Calculated properties

We ran rVV10 on tetragonal Hf3Se2 in I4/mmm, no. 139 (+0.5% axial strain in the [110] direction) and found that its lowest optical phonon at the zone centre (negative if imaginary) is 69.35 cm⁻¹.

We ran DFT (LDA) on rhombohedral IrNiSi4 in R-3m, no. 166 and found that its volume is 13.9 Å³ per atom.

When CaZrTi2O7 in C2 is calculated with DFT (PBEsol), the volume is 13.9 Å³ per atom.

Experiment gives ZrS3 (P21/m) a = 5.124, b = 3.624, c = 8.98 Å (diffraction, on the paper's own axes). Experiment gives unstrained ZrS3 (monoclinic, P21/m) a density of 3.66 g/cm³ (298 K). We ran HSE06+D3 on monoclinic ZrS3 (zirconium trisulphide) in P2_1/m, no. 11 (+2% axial strain in the [100] direction) and found that its lattice constant a is 5.226 Å, its lattice constant b is 3.612 Å, its lattice constant c is 9.130 Å, its density is 3.638 g/cm³, its mean distance to the nearest neighbour is 2.319 Å and its shortest distance from Zr to its first shell of neighbours is 2.590 Å.

When cubic Zn3CdS4 in P-43m, no. 215 is calculated with TPSS, the volume is 21.4 Å³ per atom.

When cubic Mg2SiO4 (dimagnesium silicate) in Fd-3m, no. 227 ((110) plane strained biaxially by +3%, remaining dimensions unchanged) is calculated with DFT (r2SCAN), the mean distance to the nearest neighbour is 1.803 Å, the shortest distance from Si to its first shell of neighbours is 1.681 Å and the longest distance from Si to its first shell of neighbours is 1.685 Å.

We ran GFN1-xTB (tight binding) on L12 trinickel silicide (+4.5% [110]/[001] shear strain) and found that its lowest optical phonon at the zone centre (negative if imaginary) is -77.94 cm⁻¹.

When LiTiPtTl in F-43m is calculated with mBJ, the hole mass (harmonic mean over directions) is 0.952 m_e.

We ran DFT (PBEsol) on monoclinic TiVC in Cm, no. 8 and found that its density of states within about 0.2 eV of the Fermi level is 0.863 states/eV per atom, its shear modulus (Hill average) is 96.70 GPa, its Young's modulus (Hill average) is 253.4 GPa, its Poisson's ratio (Hill average) is 0.310, its longitudinal speed of sound in a polycrystal is 8.154 km/s and its transverse speed of sound in a polycrystal is 4.278 km/s.

Measurements on Ca4Bi6O13 (Amm2) at ambient pressure find a band gap of 2.82 eV (powder, diffuse reflectance). We ran hybrid DFT (HSE06) on orthorhombic Ca4Bi6O13 in Amm2, no. 38 (under 15 GPa pressure) and found that its calculated band gap is 2.68 eV.

We ran DFT (PBEsol) on VGaCo2 in P4/mmm and found that its longitudinal speed of sound in a polycrystal is 6.157 km/s, its transverse speed of sound in a polycrystal is 3.078 km/s and its elastic Debye temperature is 455.2 K.

When monoclinic Ca2ZrTiO6 in C2/m, no. 12 is calculated with DFT (LDA) (remark: doubtful), the hole mass (harmonic mean over directions) is 2.155 m_e.

When trigonal CaLaAuCu in P3m1, no. 156 is calculated with r²SCAN+SOC, the volume is 26.5 Å³ per atom.

We ran hybrid DFT (HSE06) on Ca2ZnC3N6 in C2/m (at 16 GPa) (remark: without LO-TO splitting) and found that its highest zone-center phonon is 2197 cm⁻¹.

When orthorhombic Sr2ZnGa3 in Pmm2, no. 25 is calculated with optB88-vdW, the volume is 25.8 Å³ per atom.

When LiPtAl2 in Fm-3m is calculated with r²SCAN+rVV10, the formation energy is -0.88 eV per atom.

When orthorhombic LaYCo2Ge2Si4 in Amm2, no. 38 is calculated with DFT (r2SCAN), the formation energy is -0.59 eV per atom.

When Sc2GeTe in R-3m is calculated with DFT (r2SCAN) (remark: doubtful), the phonon-limited resistivity at 300 K is 25.7 μΩ cm.

When orthorhombic NbV3Ni2 in Fmm2, no. 42 is calculated with r²SCAN+rVV10, the volume is 13.2 Å³ per atom.

We ran PBEsol0 on trigonal Ti2Sn3S4Se6 in P3m1, no. 156 (cell parameters taken from Hf2Sn3S4Se6) and found that its calculated band gap is 1.12 eV.

We ran EAM (force field) on orthorhombic Ta3Mo5 in Fmmm, no. 69 and found that its bulk modulus is 243 GPa.

Experimentally, Ag2CdSiS4 (Pmn21) has a band gap of 2.56 eV (powder, diffuse reflectance). We ran LAK on wurtz-stannite Ag2CdSiS4 and found that its calculated band gap is 1.84 eV.

We ran DFT (r2SCAN) on rhombohedral Sr3CdIn6O12Te in R3m, no. 160 and found that its highest zone-centre vibration of the computed cell is 674.8 cm⁻¹ and its energy of mixing from Sr4In6O12Te and Cd4In6O12Te in the I-43m structure is -2.756 meV/atom.

When tetragonal LaZnGa2 in P4/mmm, no. 123 is calculated with SevenNet-0 (machine-learned potential), the elastic constant C44 is 33.36 GPa, the Poisson's ratio (Hill average) is 0.317, the longitudinal speed of sound in a polycrystal is 3.783 km/s, the transverse speed of sound in a polycrystal is 1.960 km/s and the elastic Debye temperature is 232.2 K.